Calculated properties

Formula & Space group & Case & experimental value & Functional & Remark & Result \\
\hline
NbFeCaSrO6(310) slab & Cc & - & - & r2SCAN & may be polar & specific surface energy 1.27 J m-2 \\
Mg4CaTe5 & P6_3/mmc & - & - & r²SCAN+rVV10 & - & first-stage gravimetric tellurium release capacity 65.8 % \\
ScSbN & Pmma & - & - & r²SCAN+rVV10 & - & average volume per atom 18.0 Å^3/atom \\
SnMnS2 & Pnma & - & - & r²SCAN+rVV10 & - & ρ 4.28 g/cm³; formation energy ΔE_cp relative to the most competing phases 32 meV per atom; E_coh 4.05 eV per atom \\
Ti5Nb2Mn9Zn2 & C2 & - & - & r2SCAN & the magnetic order is undecided & magnetization M 0.00 μB/atom \\
OsRe4C & P-6m2 & - & - & r2SCAN & - & ρ 20.15 g/cm³; formation energy ΔE_cp relative to the most competing phases 34 meV per atom; E_coh 7.70 eV per atom; Fermi-level density of states 0.52 per eV per atom \\
Be5Rh6Ni5 & P4/mmm & double counting: fixed, kelvin: 600 & - & PBEsol+DMFT at 600 K with a fixed double counting, paramagnetic & - & DMFT gap in the paramagnetic phase 0.0 eV; DMFT mass renormalization 1.70; DMFT Sommerfeld coefficient C_el/T per formula unit 70.2 mJ/(mol K²); largest screened local moment along one axis from paramagnetic DMFT 0.40 Bohr magnetons; largest instantaneous local magnetic moment along one axis from DMFT 1.17 Bohr magnetons \\
TcTe2O6 & Pmmn & - & - & r2SCAN & - & ρ 6.00 g/cm³; formation energy ΔE_cp relative to the most competing phases 77 meV per atom; E_coh 4.29 eV per atom \\
RuWO4 & Pnc2 & - & - & r2SCAN & - & ΔH_f -1.77 eV per atom \\
TaRu3 & Pm-3m & (221) surface & - & r2SCAN & - & electron work function 4.43 eV \\
GaWSi & P4/nmm & - & - & r2SCAN & - & highest magnetic moment on any atom 0.32 Bohr magnetons; magnetic polarization J 0.00 T; absolute value of the spin polarization at E_F 0.00 %; energetic preference for ferromagnetism over the lowest-lying alternative ordering -15 meV per magnetic atom \\
AlNi2BiO6 & P-3c1 & - & - & r²SCAN+U+rVV10 & - & ρ 6.98 g/cm³; formation energy ΔE_cp relative to the most competing phases 31 meV per atom \\
Mo2Zr2Si & P-1 & - & - & r2SCAN & - & ρ 7.48 g/cm³; formation energy ΔE_cp relative to the most competing phases 59 meV per atom; E_coh 5.93 eV per atom; Fermi-level density of states 0.51 per eV per atom \\
Co3Pd9Te8 & R32 & - & - & r2SCAN & - & compression modulus 79 GPa \\
K2NaI2 & P4/nmm & - & - & rev-vdW-DF2 & - & ΔH_f -1.17 eV per atom \\
LiYF4 & I41/a & - & volume = 11.93 Å³/atom (diffraction) & r2SCAN & - & average volume per atom 11.9 Å^3/atom \\